| formula | space group | case | experimental value | method | remark | result |
|---|---|---|---|---|---|---|
| SnSi7 | P-43m | +1% biaxial strain in the (001) plane, other dimensions held | - | PBE | doubtful: the gap is so narrow that the bands may be inverted | hole effective mass mh* harmonically averaged over directions 0.196 mₑ |
| Fe2Co3Ni3 | Pmc21 | +5.4% [001]/[010] shear strain | - | PBEsol | - | total magnetic moment per atom 1.46 μ_B/atom |
| La2ZnTiO6 | P4/mmm | - | La2ZnTiO6 (P21/c): volume = 12.33 Å³/atom (diffraction) | PBEsol | - | V/N 12.0 A^3/atom |
| ordered Sn0.5Ge0.5Se2 | C2 | - | - | r2SCAN | doubtful: it includes the strain energy of another functional's geometry | energy relative to the ordered C2/m structure 2.937 meV per atom |
| SiO2 | Ima2 | - | SiO2 (P42/mnm): optical gap = 8.75 eV (single crystal, 290 K, optical absorption threshold) | HSE06@PBE | - | calculated Eg (direct) 7.692 eV |
| perovskite LaLuO3 | - | (010) plane strained biaxially by -0.8% | - | PBEsol | - | longest La bond length in the first coordination shell 3.053 Å; lattice strain Δd/d0 of the (010) planes 0.831 % |
| HfZr2O6 | P-3m1 | - | - | LDA | - | effective mass of electrons 0.82 mₑ |
| LiVS2 | C2/m | - | - | PBEsol | - | unit cell dimension a 5.746 Å; lattice constant b 3.293 Å; length of lattice vector c 6.113 Å; volumetric mass density 3.503 g/cc; mean nearest-neighbor separation 2.410 Å; angle between the a and c axes of the conventional cell 90.08 degrees |
| ordered In0.8Al0.2As | I-4m2 | - | - | optB88-vdW | - | V/N 28.2 A^3/atom |
| Cd3Be3S5Se | P3m1 | - | - | LDA | - | calculated Eg (direct) 1.473 eV |
| ordered Cd0.375Hg0.375Zn0.25Se | Cmm2 | (001) plane strained biaxially by +1.6% | - | LDA+U | - | calculated band gap 0.00 eV |
| Sr2CaGa3Ge3H3 | R3 | - | - | r2SCAN | - | lowest ω_opt(Γ) (< 0 if imaginary) 91.29 cm^-1 |
| Pb2TiSnO6 | P4/mmm | - | - | LAK | - | calculated Eg (direct) 2.387 eV |
| PbSnO3 | Amm2 | - | PbSnO3 (Fd-3m): volume = 15.39 Å³/atom (diffraction) | MACE-MPA-0 (machine-learned potential) | - | V/N 14.3 A^3/atom |
| ordered Hg0.5Zn0.5S | P3m1 | +3% [11-20] uniaxial strain | - | SevenNet-l3i5 (machine-learned potential) | - | V/N 23.7 A^3/atom |
| InGe2SbS5 | - | sheet, +1.2% biaxial strain in its plane | - | GLLB-SC | - | effective mass of electrons 0.26 mₑ |
| orthorhombic NiGe | Pnma | - | - | PBEsol | - | density of states N(E) averaged over approximately EF ± 0.2 eV 0.276 states/eV per atom |
| SeS2 | C2 | C2 ordered phase, 33% dissimilar pairs | - | PBE+D3(BJ) | - | volumetric mass density 3.335 g/cc; mean nearest-neighbor separation 2.138 Å; unit cell dimension a 7.142 Å; lattice constant b 4.296 Å; length of lattice vector c 9.291 Å; angle between the a and c axes of the conventional cell 90.78 degrees |
| Sc2O3 | Ia-3 | lattice parameters set to Y2O3 values | - | r2SCAN | - | effective mass of electrons 1.78 mₑ |
| ordered Cd0.4Zn0.6Se0.2Te0.8 | R3m | at 0.5 GPa | - | LDA+U | - | calculated Eg (direct) 0.437 eV |
| Cd4Sb2O | I4/mmm | - | - | SevenNet-l3i5 (machine-learned potential) | doubtful: it relaxed to a cell whose proportions differ from the given one's by over 8% | V/N 23.0 A^3/atom |
| MnTe | P63/mmc | (0001) plane strained biaxially by +1.2% | - | PBE | - | total magnetic moment per atom 1.12 μ_B/atom |
| KScAg4O4 | I-4m2 | at 20 GPa | - | r2SCAN | doubtful | hole effective mass mh* harmonically averaged over directions 1.474 mₑ |
| trigonal Se | P3221 | -2.25% [11-20] uniaxial strain | unstrained Se (P3221): smallest direct gap = 1.95 eV (at an unstated temperature) | PBEsol+D3(BJ) | doubtful: it relaxed to a cell whose proportions differ from the given one's by over 8% | calculated Eg (direct) 0.095 eV |